Calculated properties

Crystal; Space group; System; measured; Functional; Calculated VBM–CBM gap [eV]
LiGaGeSi4As2; P3m1; -; -; HSE06; 0.2
CuBS2; R3c; -; CuBS2 (I-42d): band gap = 3.61 eV (powder, UV-Vis diffuse reflectance); HSE06; 2.3
HgGaAlSiAs4; I-4; -; -; HSE06; 0.9
LaSbSiO6; P-31c; -; -; HSE06; 5.8
AgBiS2; R-3m; -; AgBiS2 (phase not stated): band gap = 0.9 eV (reflectivity); HSE06; 1.1
GaAl4P5; Cmc21; -; -; HSE06; 2.5
CuTa3O8; Ibam; -; -; HSE06; 2.6
Cs2WO2F4; Cm; -; -; HSE06; 5.9
Ca3SnSe2S2; P4/mmm; -; -; HSE06; 0.2
Pd4AuO5; P42/m; -; -; r2SCAN; 0.0
Bi3ZnGe3As5O24; P3; -; -; HSE06; 3.7
ZrBe4C3; R-3m; -; -; r2SCAN; 0.0
RbAu; Fm-3m; -; -; r2SCAN; 2.5
MgZn2As2; P42/nmc; -; -; HSE06; 1.3
SnGeO3; R-3; -; -; r2SCAN+rVV10; 2.2
ZnGa4ON4; P3m1; -; -; r2SCAN; 1.2
Ti2NiAl4Si; Pmmm; -; -; PBEsol; 0.0
GaAlN2; I-42d; start: r²SCAN; -; GW (G₀W₀@r2SCAN); 4.7
Sr4BeSi3B2O14; P1; -; -; HSE06; 6.5
Cs3VTe3S; Pnma; -; -; HSE06; 1.9
BaPbHf2S6; P21/m; -; -; HSEsol; 1.8
KNaTa2O6; R3; -; -; r2SCAN+rVV10; 2.8
AgZnAuSiTe4; I-4; -; -; HSE06; 1.1
NaBaNb2O5N; Cm; -; -; r2SCAN; 1.4